Simulation summary

rhombohedral KNbO₃ [No. 160], -0.8% biaxial strain in the (0001) plane
functional: DFT-PBE
remark: without LO-TO splitting
maximum zone-center phonon frequency (no LO-TO splitting): 590 1/cm
experiment: unstrained KNbO3 (R3m): highest zone-centre phonon = 600 cm⁻¹ (A1(TO) frequency)